DFT results

- CaLu2ZrN4 in Fmm2, No. 42: r²SCAN density 8.38 g/cm³, energy above competing phases 42 meV/atom, cohesive energy 6.32 eV/atom
- RbBr in P63/mmc, No. 194: HSE theoretical least direct gap 5.18 eV; vs observed: RbBr (Fm-3m): band gap 7.2 eV
- beta-MgAgSb: r2SCAN+rVV10 volume 21.9 Å³ per atom; vs observed: MgAgSb (I-4c2): volume 22.27 Å³/atom (diffraction)
- Ca2MnO3 in C2/c, No. 15: r2SCAN+U density 3.96 g/cm³, energy above competing phases 20 meV/atom
- rock-salt BaO in Fm-3m, No. 225: GGA-PBE magnetic moment 0.00 μB per atom
- Sr2CuPdO4 in P21/m, No. 11: r²SCAN magnetic moment 0.00 μB per atom
- Cs2MgH4 in Pnma, start: HSE06: GW (G₀W₀@HSE06) theoretical band gap 6.68 eV
- LaCoSn in P4/nmm: GGA-PBE volume 24.2 Å³ per atom
- YWO4 in P-1, No. 2: r2SCANh theoretical least direct gap 2.08 eV, density 7.16 g/cm³, energy above competing phases 96 meV/atom
- BaZn(CO3)2 in P21/m, No. 11: r2SCANh formation energy -1.99 eV per atom
- LiLuO2 in Pnma, No. 62: the Bethe-Salpeter equation (on r2SCAN's bands) binding energy of the lowest singlet exciton by the Bethe-Salpeter equation 0.669 eV, separation of the lowest singlet from the first that isn't dark 37 meV, height of the lowest singlet exciton above the lowest triplet 53.4 meV
- NH4FeS2 in I-42d, No. 122: r²SCAN lead of the best altermagnetic order over the best other 91.9 meV per magnetic atom, largest altermagnetic splitting 0.20 eV
- Tl2Ba2Se3 in R-3m, No. 166, gap: HSE06, wavelength: 589, thickness: 500: r2SCAN+rVV10 with independent particles and HSE06's gap, at 589 nm refractive index at 589 nm 2.84, birefringence at 589 nm 0.077
- KMo2F7 in P2/m, No. 10: GGA-PBE density 3.15 g/cm³, energy above competing phases 24 meV/atom, cohesive energy 4.58 eV/atom
- TiN in P63/mmc, No. 194: r²SCAN volume 9.6 Å³ per atom; vs observed: TiN (Fm-3m): volume 9.49 Å³/atom (diffraction)
- RbIrF8 in C2: r²SCAN magnetic moment 0.00 μB per atom
- RbBaIrH6 in F-43m, No. 216: r²SCAN magnetic moment 0.00 μB per atom
- defect chalcopyrite CdGa2S4: r2SCAN+rVV10 density 4.03 g/cm³, energy above competing phases -30 meV/atom, cohesive energy 3.66 eV/atom; vs observed: density 3.97 g/cm³ (defect chalcopyrite, 298 K)
- Li3BN2 in I4/mmm, No. 139: r2SCAN+rVV10 magnetic moment 0.00 μB per atom
- Cs2SiF6 in Fm-3m, No. 225: r2SCAN+rVV10 formation energy -3.47 eV per atom; vs observed: formation enthalpy -2801 kJ/mol, or -3.226 eV/atom (298 K)
- YCoB4 in Imma, No. 74: r²SCAN volume 9.5 Å³ per atom
- K2La2ZnS5 in P3m1, No. 156: r2SCAN+rVV10 volume 26.9 Å³ per atom
- ZrCl in P-43m, No. 215: r2SCAN+rVV10 volume 18.8 Å³ per atom; vs observed: ZrCl (R-3m): volume 22.37 Å³/atom (diffraction)
- KMn2FeS4 in P2/c, No. 13: r²SCAN theoretical band gap 0.67 eV
- NaPO2F2 in P-421m, No. 113: rev-vdW-DF2 formation energy -2.49 eV per atom
- RbSbSe3 in C2/m, No. 12: optB86b-vdW volume 36.6 Å³ per atom
- LiEu2MgH6 in P4/mmm, No. 123: r²SCAN bulk modulus 48 GPa
- LiAlO2 in C2/m: r²SCAN bulk modulus 173 GPa
- NiBeB in Cmcm: GGA-PBE volume 8.1 Å³ per atom
- WBO4 in I41/a: r²SCAN largest atomic moment 0.49 μB, magnetisation 0.00 T, lead of parallel spins over the best other order -16 meV per magnetic atom
- La8Ni4Ga4I3 in P-6m2, No. 187: r²SCAN density 5.86 g/cm³, energy above competing phases 32 meV/atom, cohesive energy 4.24 eV/atom, states at Fermi level 0.60 per eV per atom
- UTa4N5 in P63/mmc, No. 194: r²SCAN density 15.16 g/cm³, cohesive energy 7.46 eV/atom, states at Fermi level 0.386 per eV per atom